{"formula": "Cd2MnTe3", "sg": "P3m1", "xc": "r²SCAN+rVV10", "volume per atom [Å³ per atom]": 33.4}
{"formula": "Zr4Si3Sb5", "sg": "P-4m2", "xc": "r2SCAN meta-GGA", "volume per atom [Å³ per atom]": 21.3}
{"formula": "RbNiH₃", "sg": "P6₃/mmc", "xc": "r2SCAN meta-GGA", "volume per atom [Å³ per atom]": 13.8}
{"formula": "Sc₂Mg", "sg": "C2/m", "xc": "r2SCAN meta-GGA", "volume per atom [Å³ per atom]": 24.3}
{"formula": "Sc8Ni2Au", "sg": "C2/m", "xc": "r2SCAN meta-GGA", "volume per atom [Å³ per atom]": 20.8}
{"formula": "CaAgSn2Te4", "sg": "P2/m", "xc": "r²SCAN+rVV10", "volume per atom [Å³ per atom]": 29.8}
{"formula": "Ba₃Ag₂Ga₂", "sg": "C2/m", "xc": "r2SCAN meta-GGA", "volume per atom [Å³ per atom]": 33.3}
{"formula": "Cs₂Si₂S₅", "sg": "C2/c", "xc": "r²SCAN+rVV10", "volume per atom [Å³ per atom]": 30.0}
{"formula": "MnPt₃", "sg": "P6₃/mmc", "xc": "r2SCAN meta-GGA", "volume per atom [Å³ per atom]": 15.1, "experiment": "MnPt3 (Pm-3m): volume 14.80 Å³/atom (diffraction)"}
{"formula": "WFeSi", "sg": "Pnma", "xc": "r2SCAN meta-GGA", "volume per atom [Å³ per atom]": 12.9}
{"formula": "EuRhSi₃", "sg": "I4mm", "xc": "r2SCAN meta-GGA", "volume per atom [Å³ per atom]": 17.4}
{"formula": "Zn₅In₂Te₈", "sg": "I4̄m2", "xc": "r²SCAN+rVV10", "volume per atom [Å³ per atom]": 30.6}
{"formula": "BaPdV₂O₈", "sg": "P3̄", "xc": "r2SCAN meta-GGA", "volume per atom [Å³ per atom]": 14.2}
{"formula": "NiPt3", "sg": "P-6m2", "xc": "r2SCAN meta-GGA", "volume per atom [Å³ per atom]": 14.5}
{"formula": "Sr₂TiPd₃Sb₄", "sg": "P4̄m2", "xc": "r2SCAN meta-GGA", "volume per atom [Å³ per atom]": 23.9}
{"formula": "ordered NaIn₀.₇₅Ga₀.₂₅O₂", "sg": "R3̄m", "xc": "r2SCAN meta-GGA", "volume per atom [Å³ per atom]": 11.8}
{"formula": "MnFe₄Pd₁₅", "sg": "P4/mmm", "xc": "r2SCAN meta-GGA", "volume per atom [Å³ per atom]": 14.5}
{"formula": "C₁₃H₁₂ClN₃O₃S", "sg": "P1̄", "xc": "r²SCAN+rVV10", "volume per atom [Å³ per atom]": 10.0}
{"formula": "LaRhGeSi2", "sg": "I4mm", "xc": "r2SCAN meta-GGA", "volume per atom [Å³ per atom]": 18.6}
{"formula": "SrHg2Cl6", "sg": "C2/m", "xc": "r²SCAN+rVV10", "volume per atom [Å³ per atom]": 28.9}
{"formula": "LaYTeSe", "sg": "R3m", "xc": "r²SCAN+rVV10", "volume per atom [Å³ per atom]": 28.6}
{"formula": "La2HfZrP4", "sg": "P2/m", "xc": "r2SCAN meta-GGA", "volume per atom [Å³ per atom]": 22.3}
{"formula": "KScIn₂Cl₆", "sg": "R3̄", "xc": "r²SCAN+rVV10", "volume per atom [Å³ per atom]": 29.2}
{"formula": "Y₂Ni₆Ge₃", "sg": "P6̄2m", "xc": "r2SCAN meta-GGA", "volume per atom [Å³ per atom]": 15.1}